{"formula": "LiInO", "sg": "P4/mmm", "case": "+1.6% biaxial strain in the (110) plane", "xc": "PET-MAD-S 1.6 (machine-learned potential)", "volume [Å³ per atom]": 13.6}
{"formula": "rocksalt BaTe", "sg": "Fm-3m", "xc": "PBE", "volume [Å³ per atom]": 44.5, "experiment": "volume = 42.62 Å³/atom (diffraction)"}
{"formula": "Ni3PtCo3", "sg": "R3m", "case": "+2% uniaxial strain along [0001]", "xc": "PBE", "magnetization M [μ_B/atom]": 1.03}
{"formula": "InScSe2Te", "case": "two-dimensional crystal", "xc": "r²SCAN+D3(BJ)", "remark": "doubtful", "electron affinity (EA) [eV]": 4.66}
{"formula": "Ti2FeAs2O10", "sg": "P21/c", "xc": "PBE+U", "volume [Å³ per atom]": 13.2}
{"formula": "ordered In0.5Ga0.5P0.5Sb0.5", "sg": "Pmm2", "case": "+1.2% biaxial strain in the (100) plane", "xc": "PBE", "volume [Å³ per atom]": 28.6}
{"formula": "BiSbSeTe2", "sg": "R3m", "case": "+2.4% biaxial strain in the (0001) plane", "xc": "PBE+D3(BJ)", "(0001) out-of-plane strain [%]": -2.672}
{"formula": "CSi3", "sg": "Pm", "xc": "PBEsol", "enthalpy of formation [eV/atom]": 0.27}
{"formula": "hcp Zn", "sg": "P63/mmc", "case": "-1% uniaxial strain along [0001]", "xc": "PBE", "remark": "without LO-TO splitting", "ω_max(Γ) [1/cm]": 133, "experiment": "unstrained Zn (hcp, P63/mmc): highest zone-centre phonon = 4.57 THz (80 K, Γ3+ mode)"}
{"formula": "Al6P2As3Sb", "sg": "Cm", "case": "+1.6% uniaxial strain along [001]", "xc": "r²SCAN", "volume [Å³ per atom]": 23.3}
{"formula": "MgNa2C2O6", "sg": "R-3", "case": "at 5 GPa", "xc": "PBE", "calculated minimum direct energy gap [eV]": 4.680}
{"formula": "ordered HfSe1.75Te0.25", "sg": "Pm", "xc": "PBE+D3(BJ)", "volume [Å³ per atom]": 24.8}
{"formula": "dolomite-type BaB2SnO6", "xc": "MACE-MPA-0 (machine-learned potential)", "volume [Å³ per atom]": 13.4}
{"formula": "Ag2BaS2", "sg": "P-3m1", "case": "-3% biaxial strain in the (10-10) plane", "xc": "HSE06@PBE", "calculated minimum direct energy gap [eV]": 2.000}
{"formula": "NbW3Mo2", "sg": "Amm2", "case": "+0.75% uniaxial strain along [010]", "xc": "r²SCAN", "largest Mo–ligand distance in the first coordination shell [Å]": 2.775, "⟨ε⊥⟩ [%]": -0.216}
{"formula": "NiCo3Ir2", "sg": "C2/m", "case": "+1.2% uniaxial strain along [001]", "xc": "PBEsol", "volume [Å³ per atom]": 11.9}
{"formula": "ZnMnPI", "sg": "Cm", "case": "+2.25% biaxial strain in the (010) plane", "xc": "BLYP", "N(E) within ~0.4 eV of EF [states/eV per atom]": 0.219, "highest spin magnetic moment among all atomic sites [Bohr magnetons]": 4.256}
{"formula": "ScGe2SbTe5", "sg": "P3m1", "case": "-3% biaxial strain in the (0001) plane", "xc": "GLLB-SC", "calculated energy gap [eV]": 0.40}
{"formula": "IrO2", "sg": "Pa-3", "xc": "revPBE", "calculated energy gap [eV]": 0.00, "experiment": "IrO2 (rutile, P42/mnm): band gap = 0 eV (metallic, no gap)"}
{"formula": "In3Al3As2Sb4", "sg": "Cm", "case": "+0.75% uniaxial strain along [001]", "xc": "PBE", "energy relative to the unstrained structure [meV per atom]": 0.359, "uniaxial normal stress (compression negative) [GPa]": 0.497}
{"formula": "Mg3F2Br4", "sg": "I4/mmm", "xc": "PET-MAD-S 1.6 (machine-learned potential)", "enthalpy of formation [eV/atom]": -2.31}
{"formula": "PbCaHf2O6", "sg": "Pmm2", "xc": "r²SCAN", "calculated energy gap [eV]": 3.93}
{"formula": "NbWSSe3", "sg": "P3m1", "case": "+0.5% biaxial strain in the (0001) plane", "xc": "r²SCAN+rVV10", "N(E) within ~0.2 eV of EF [states/eV per atom]": 0.432}
{"formula": "ordered MoS0.75Se0.75Te0.5", "sg": "P3m1", "xc": "PBEsol", "remark": "doubtful: the gap is so narrow that the bands may be inverted", "electron band mass [mₑ]": 0.74}